DFT results

tetragonal BaLiTeF (space group P4/nmm) was studied in r2SCAN, where its V/N equals 24.7 Å^3/atom. Within MACE-MPA-0 (machine-learned potential), cubic InBaO3 (space group Pm-3m) is found to have a V/N of 15.7 Å^3/atom. Within r2SCAN, ZrTi6C2N5 (space group Cm) (-3% uniaxial strain along [010], other dimensions held) is found to have a mean nearest-neighbour (NN) spacing of 2.089 Å, a shortest Ti–neighbor distance in the first coordination shell of 2.067 Å and a maximum first-shell bond length around titanium of 2.270 Å. Within PET-MAD-S 1.6+D3(BJ) (machine-learned potential), monoclinic Au2AgK2FrP2 (space group C2/m) (remark: without LO-TO splitting) is found to have a highest Γ-point phonon frequency of 315 cm^-1. Within r²SCAN+rVV10+SOC, hexagonal PbZnY (space group P63/mmc) (-1.5% biaxial strain in the (11-20) plane) is found to have a V/N of 23.1 Å^3/atom. Within TM, tetragonal Cu2CoSc3 (space group P4/mmm) is found to have a net magnetic moment μ of 0.06 Bohr magnetons per atom. cubic AlMn (space group Pm-3m) (+2.4% biaxial strain in the (001) plane) was studied in PBEsol, where its V/N equals 12.5 Å^3/atom. Within HSE06, hexagonal Ni3N (-0.5% uniaxial strain along [1-100]) is found to have a DOS within ~0.2 eV of E_F of 0.327 states/eV per atom. Within r²SCAN+rVV10, monoclinic GeH4 (space group C2/c) is found to have a V/N of 12.1 Å^3/atom. Within PET-OMAD-S (machine-learned potential), tetragonal ordered GaTe0.5S0.5 (space group P4/mmm) is found to have a V/N of 21.3 Å^3/atom. Within r2SCAN, rhombohedral WLuMg2O6 (space group R3) is found to have a formation energy from the elements of -2.88 eV/atom. tetragonal SnCoAg2S4 (space group I-4) (+1% biaxial strain in the (001) plane) was studied in HSE06, where its maximum local spin moment equals 2.579 Bohr magnetons, its energy difference ΔE with respect to the unstrained lattice equals 0.724 meV/atom and its mean in-plane normal stress in the tension-positive convention equals 0.500 GPa. Tl3PoF (space group Pm-3m) was studied in r2SCAN, where its formation energy from the elements equals -0.90 eV/atom. Hg4SrAs2 (space group R-3m) (-2.4% uniaxial strain along [11-20]) was studied in PET-OMAD-S (machine-learned potential), where its V/N equals 24.2 Å^3/atom. Within rVV10, monoclinic C6H2F4 (space group P21/c) (at 4 GPa) (remark: without LO-TO splitting) is found to have a highest Γ-point phonon frequency of 3209 cm^-1. Within WC, tetragonal BiLu2O2 (space group I4/mmm) is found to have a DOS within ~0.2 eV of E_F of 0.112 states/eV per atom. Within SevenNet-0 (machine-learned potential), cubic TlAgPdZr (space group F-43m) is found to have a formation energy from the elements of -0.22 eV/atom. Within TPSS, tetragonal LiSbO2 (space group P4/nmm) is found to have an onset energy of strong light absorption (abs. coeff. 10/μm) of 1.217 eV, a R at 589 nm of 20.41 %, a refractive index at 589 nm of 2.496, an Im(ñ) at 589 nm of 0.568, a refractive index at 193 nm of 1.684 and an Im(ñ) at 193 nm of 1.439. orthorhombic NiFe7 (space group Pmmm) (-2.25% biaxial strain in the (001) plane) was studied in PBEsol+DMFT, where its largest long-lived d-shell local moment in the paramagnetic state equals 2.132 Bohr magnetons and its largest instantaneous d-shell moment m_inst equals 2.518 Bohr magnetons. MgY2SnO6 (space group P-6m2) was studied in HSE06, where its calculated density equals 5.194 g cm⁻³, its mean nearest-neighbour (NN) spacing equals 2.027 Å, its lattice parameter along the a axis equals 3.651 Å, its unit-cell edge length c equals 11.54 Å and its mean Y-site bond distance (CN = 3) equals 2.181 Å. Within PET-OMAD-S (machine-learned potential), tetragonal Sn2Pb2SSe3 (space group P4mm) is found to have a Voigt–Reuss–Hill shear modulus of 20.68 GPa, a Hill-averaged Young's modulus of 54.13 GPa, a C11 of 80.40 GPa, a C12 of 58.88 GPa, a C13 of 7.83 GPa and a C33 of 115.2 GPa. Within BEEF-vdW, CaPd4O8 (space group R-3m) (+1.5% biaxial strain in the (0001) plane) is found to have a V/N of 14.9 Å^3/atom. Within PET-MAD-S 1.6 (machine-learned potential), orthorhombic ZnCu2GeS4 (space group Ama2) is found to have a formation energy from the elements of -0.59 eV/atom. Within r2SCAN, orthorhombic Al2ScLaO6 (space group Imm2) (-1.6% biaxial strain in the (001) plane) is found to have a calculated band-gap energy of 4.09 eV. Within CHGNet 0.3.0+D3(BJ) (machine-learned potential), triclinic C18H14O2S2 (space group P-1) is found to have a V/N of 10.0 Å^3/atom. When it is measured, the volume is 10.94 Å³/atom (293 K, diffraction). Within r²SCAN+rVV10, tetragonal MnBa2SeO6 (space group P4/mmm) (remark: not the ground state) is found to have a calculated band-gap energy of 0.00 eV. C6Br6 (space group P21/c) (+1.5% biaxial strain in the (100) plane, other dimensions held) was studied in N12, where its directionally averaged hole effective mass (harmonic mean) equals 2.628 m0. monoclinic TiSrN2O8 (space group C2/c) was studied in SevenNet-0+D3(BJ) (machine-learned potential), where its formation energy from the elements equals -1.37 eV/atom. CeCu2Si2 (space group I4/mmm) (at 4 GPa) was studied in MACE-MPA-0 (machine-learned potential), where its lowest q = 0 optical phonon frequency ν_opt (minus sign if imaginary) equals 84.96 cm^-1. rhombohedral Sn2Ni2NbY (space group R3m) was studied in GW (G0W0 from PBE) (remark: doubtful: the step to a band edge, which was taken from another method's bands, may not hold here), where its calculated band-gap energy equals 0.75 eV. Within HSE06, rhombohedral CsSbTe2 (space group R3m) is found to have an electron effective mass of 0.16 m0. rhombohedral In3Pd4 (space group R-3) (+0.75% uniaxial strain along [1-100]) was studied in PET-OMAD-S (machine-learned potential), where its energy difference ΔE with respect to the unstrained lattice equals 0.105 meV/atom and its tension-positive uniaxial stress equals 0.307 GPa.